First-principles data

Formula  Space group  Case  measured  Method  Remark  Highest-frequency Γ mode without LO–TO splitting [1/cm]
W2NiAl3  R-3m  -4.5% uniaxial strain along [0001]  -  rev-vdW-DF2  without LO-TO splitting  580
FeCr2SnO6  R3  -  -  MACE-MPA-0 (machine-learned potential)  without LO-TO splitting  649
Pd2P  Fm-3m  on the lattice of Cu2P  -  PET-OMat-S (machine-learned potential)  without LO-TO splitting  356
CdZnO2  P6_3/mmc  -  -  MACE-MPA-0 (machine-learned potential)  without LO-TO splitting  748
purple plague (AuAl2)  Fm-3m  -1.5% biaxial strain in the (111) plane  -  DFT-HSE06  without LO-TO splitting  267
P2Te5  C2/m  in the As2Te5 lattice  -  rVV10  without LO-TO splitting  261
WMoN  P4/nmm  in the VMoN lattice  -  SevenNet-0 (machine-learned potential)  without LO-TO splitting  594
TiPdGeSi  Pmn2_1  -  -  DFT-r2SCAN  without LO-TO splitting  372
BaScIn2  P4/mmm  -  -  PET-OMAD-S (machine-learned potential)  without LO-TO splitting  168
Ag2TaAsO6  P-1  -  -  DFT-PBEsol  without LO-TO splitting  887
Ta2VRh  P4/mmm  -  -  DFT-PBEsol  without LO-TO splitting  281
Hf2TiO6  P-3m1  -  -  HSE06+D3(BJ)  without LO-TO splitting  601
CsNa2P  Pmmn  -  -  AM05  without LO-TO splitting  222
Ti3AuN  Pm-3m  +3% biaxial strain in the (001) plane, other dimensions held  -  DFT-HSE06  without LO-TO splitting  635
Ta4C  I41/amd  -  -  DFT-HSE06  without LO-TO splitting  634
Ba2InPO6  Fm-3m  -  -  DFT-PBEsol  without LO-TO splitting  738
SnSi6C  P-42m  -  -  GFN1-xTB (tight binding)  without LO-TO splitting  474
epsilon-InSe  -  (0001) in-plane biaxial strain of +2.4%  unstrained InSe (P-6m2): highest zone-centre phonon = 226 cm⁻¹ (Raman scattering)  r2SCAN+D3(BJ)  without LO-TO splitting  220
IrAgCu2Al4  P3m1  -  -  DFT-PBEsol  without LO-TO splitting  362
Cs2TaOF5  I4mm  -  -  DFT-PBEsol  without LO-TO splitting  860
rhombohedral WS2  -  [11-20]–[1-100] shear strain: +3.6%  WS2 (P63/mmc): highest zone-centre phonon = 438 cm⁻¹ (at 300 K, by infrared reflectance, on a pressed pellet)  GFN1-xTB (tight binding)  without LO-TO splitting  445
AlSnTe3  P-31m  +2% biaxial strain in the (0001) plane  -  rVV10  without LO-TO splitting  234
AgCuIn2Se4  I-42m  -  -  PET-OMat-S (machine-learned potential)  without LO-TO splitting  196
HfVW  P4/nmm  -  -  MACE-MPA-0 (machine-learned potential)  without LO-TO splitting  248